formula, symmetry, system, experimental value, theory, result
SbSBr, "C2/m, #12", "neutral antimony antisite on the sulfur site (Sb_S), supercell of 36 atoms", "undoped SbSBr (Pnma): band gap = 2.2 eV (single crystal, photoconductivity spectrum)", HSE06+D3(BJ), theoretical widest gap near the Fermi level 0.739 eV; theoretical gap between filled and empty levels 0.595 eV; net spin moment of the cell 1 μB; largest spin moment on one atom 0.267 μB
chalcopyrite CuAlSe2, I-42d, -, band gap = 2.65 eV, evGW0@r2SCAN, theoretical widest gap near the Fermi level 1.855 eV; theoretical gap between filled and empty levels 1.855 eV